When cesium silver bismuth bromide (Cs2AgBiBr6) (space group Fm-3m, no. 225) is calculated with HSE, the calculated E_gap is 2.05 eV. Experimentally, Cs2AgBiBr6 (Fm-3m) has a band gap of 2.19 eV (elpasolite (double perovskite), powder, indirect). When ordered Sn0.5Si0.5HfO4 (space group Immm, no. 71) is calculated with HSE06@PBE, the calculated E_gap is 3.95 eV. We ran LDA on Cr3Te (space group Fm-3m, no. 225) and found that its calculated E_gap is 0.00 eV. When h-boron nitride (under biaxial strain of -3% in the (0001) plane, other dimensions fixed) is calculated with GW (G₀W₀@PBE), the calculated E_gap is 5.48 eV. In experiments on unstrained BN (hexagonal, P63/mmc), the band gap is 5.8 eV (direct). When GaAlS3 (space group C2/m, no. 12) is calculated with rev-vdW-DF2, the calculated E_gap is 1.49 eV. When zirconium silicate (ZrSiO4) (space group Pmmm, no. 47) is calculated with SCAN, the calculated E_gap is 1.94 eV. As measured, ZrSiO4 (body-centred tetragonal, I41/amd) has a band gap of 6.5 eV (approximate). We ran GGA-PBEsol on Ba3Hf2Te7 (space group I4/mmm, no. 139) and found that its calculated E_gap is 0.00 eV. When ordered Hf0.5Ti0.5O2 (space group C2/m, no. 12) (under biaxial strain of +3% in the (010) plane, other dimensions fixed) is calculated with HSE, the calculated E_gap is 4.14 eV. Experimentally, Hf0.5Ti0.5O2 (orthorhombic, Pbcn) has an optical gap of 3.42 eV (film, annealed, indirect allowed transition, XPS Hf:Ti 0.38:0.62, optical absorption). We ran PBE+U+D3 on CuAsTe (space group Pnma) and found that its calculated E_gap is 0.00 eV. When tistarite (titanium(III) oxide) (uniaxial [0001] strain of +0.5%) is calculated with rVV10, the calculated E_gap is 0.00 eV. Experimentally, unstrained Ti2O3 (corundum, R-3c) has a band gap of 0.2 eV (optical conductivity). When TiTaMoSi6 (space group P2, no. 3) is calculated with WC, the calculated E_gap is 0.00 eV. We ran r2SCAN0 on Cu3TaTe3Se (space group R3m, no. 160) (under biaxial strain of +1.2% in the (10-10) plane) and found that its calculated E_gap is 2.50 eV. We ran HSEsol on NbTaN2 (space group P-6m2) (P-6m2 order with 25% unlike pairs) and found that its calculated E_gap is 0.00 eV. When ordered Sr0.5Ca0.5TiO3 (space group Cmmm, no. 65) (under biaxial strain of -2% in the (001) plane) is calculated with HSE03, the calculated E_gap is 3.18 eV. We ran r²SCAN on Sr3GaNbO7 (space group I4mm, no. 107) and found that its calculated E_gap is 0.83 eV. When ordered Al0.5In0.5N (space group Pm, no. 6) (Pm atomic arrangement with 56% mixed pairs) is calculated with PBE0@PBE (remark: doubtful: the cells may differ in a second way, such as a distortion that only some of them made, so their differences needn't come from the stated change), the calculated E_gap is 2.84 eV. Measurements on Al0.5In0.5N (alloy, wurtzite, P63mc) find an optical gap of 2.56 eV (film, sputtered on sapphire, degenerate n-type 10^20-10^21 cm-3, Burstein-Moss shifted). When Mg3Sn (space group Pm-3m, no. 221) is calculated with MS2, the calculated E_gap is 0.00 eV. We ran HSE06@PBE on H2ZnSO5 (space group P-1) (-3.6% biaxial strain in the (100) plane, other dimensions held) and found that its calculated E_gap is 7.01 eV. We ran SCAN on ScInGaN3 (space group P3m1) (-2.4% biaxial strain in the (10-10) plane, other dimensions held) and found that its calculated E_gap is 2.08 eV. When NbMoNi4Al2 (space group P4/mmm, no. 123) (shear strain of +4.5% between the [001] and [100] directions) is calculated with LDA, the calculated E_gap is 0.00 eV. When cadmium gallium selenide (CdGa2Se4) (space group C2, no. 5) is calculated with HSE06@PBE, the calculated E_gap is 2.29 eV. Experiment gives CdGa2Se4 (defect chalcopyrite, I-4) a band gap of 2.32 eV (direct, unpolarized optical absorption). We ran r²SCAN on Ta3Ge4Si2 (space group C222) (-2% uniaxial strain along [001]) and found that its calculated E_gap is 0.00 eV. When Ga2AlN3 (space group P3m1, no. 156) is calculated with GLLB-SC, the calculated E_gap is 3.84 eV. Experiment gives Ga2AlN3 (alloy, P63mc) a band gap of 4.09 eV (film, photoluminescence peak). We ran SCAN on ordered Ge0.125Si0.875 (space group C2/m, no. 12) and found that its calculated E_gap is 0.80 eV.